DFT results

When YB6 in Pm-3m is calculated with BLYP, the Poisson's ratio (Voigt–Reuss–Hill average) is 0.297, the longitudinal wave speed cL in a polycrystal is 8.583 km/s, the vt (polycrystal) is 4.611 km/s and the elastic Debye temperature θD is 711.5 K. When it is measured, the Debye temperature is 706 K (CaB6-type cubic, single crystal, calorimetric, low-temperature specific heat).
We ran TPSS on B2 AgMg in Pm-3m, No. 221 and found that its DOS near EF (about ±0.2 eV) is 0.284 states/eV per atom and its average Fermi velocity is 12.66 10⁵ m/s.
We ran SCAN on B2 CsBr (remark: doubtful) and found that its reciprocal of the direction-averaged inverse hole effective mass is 1.200 m_e.
When a two-dimensional structure of SnPbSe₂Te is calculated with WC, the calculated band-gap energy is 0.00 eV.